OFR2 run on TiCrIr6 intermetallic (P-6m2, hexagonal) finished: heat of formation = -0.46 eV per atom
PBEsol run on LaNbO4 (lanthanum niobate) (I41/a, tetragonal) finished: heat of formation = -3.23 eV per atom
HSE06 run on V2CrCo9 (P4/mmm) finished: heat of formation = 0.58 eV per atom
r2SCAN run on TaCu intermetallic (P21/m, monoclinic) finished: heat of formation = 0.12 eV per atom
HISS run on HfMoSi2C4 (P3m1, trigonal) finished: calculated electronic band gap = 0.00 eV
r2SCAN+rVV10 run on IrNi6Ag intermetallic (P4/mmm, tetragonal) (remark: doubtful: it includes the strain energy of another functional's geometry) finished: heat of formation = 0.13 eV per atom
PBEsol run on Co7Ir intermetallic (P-6m2, hexagonal) finished: net magnetic moment μ = 1.36 μB per atom
HSE06 run on CeRuAsO (P4/nmm, tetragonal) (remark: doubtful) finished: heat of formation = -2.22 eV per atom
PBEsol run on α-AgGaO2 (R-3m), -0.8% uniaxial strain along [0001] (remark: doubtful) finished: directional harmonic mean hole mass ⟨1/mh*⟩⁻¹ = 0.647 m0
r2SCAN run on hafnium zirconium germanide Hf2ZrGe2 (P4/mbm, tetragonal), on the lattice of Hf2VGe2 finished: N(E) within ~0.2 eV of EF = 0.670 states/eV per atom, arithmetic mean of the Voigt and Reuss shear moduli = 117.1 GPa, polycrystalline Young's modulus (Hill) = 295.1 GPa, elastic tensor component C11 = 405.1 GPa, elastic tensor component C12 = 142.0 GPa, elastic tensor component C13 = 129.0 GPa
HSE06 run on Ti7Co intermetallic (Im-3m, cubic) finished: average volume per atom = 15.8 Å³/atom
PET-OMat-S (machine-learned potential) run on CaTeSe2 (P4mm, tetragonal) (remark: without LO-TO splitting) finished: highest optical phonon frequency at Γ = 138 cm^-1
PBEsol run on Fe2Pd5 (C2/c), -2.4% uniaxial strain along [010] finished: largest Pd–ligand distance in the first coordination shell = 2.952 Å, mean ε_trans = 0.913 %
N12-SX run on In4Ga2Te3Se3 (P3m1, trigonal), +2.4% biaxial strain in the (0001) plane finished: calculated lowest direct band-gap energy E_dir = 0.563 eV
HSE06 run on ordered Cd0.2Zn0.8Se (I-4m2, tetragonal) finished: calculated electronic band gap = 2.10 eV [lab value: Cd0.2Zn0.8Se (alloy, zincblende, F-43m): band gap 2.37 eV (film, 300 K, spectroscopic ellipsometry)]
PBEsol run on Sc4CoAg3 intermetallic (P4/mmm, tetragonal), +2.4% uniaxial strain along [001] finished: cell parameter a = 3.188 Å, c-axis lattice parameter = 14.31 Å, density ρ = 6.420 g/cm³, mean NN distance = 2.847 Å, shortest Co–X distance (X in the first shell) = 2.708 Å, largest Co–ligand distance in the first coordination shell = 2.708 Å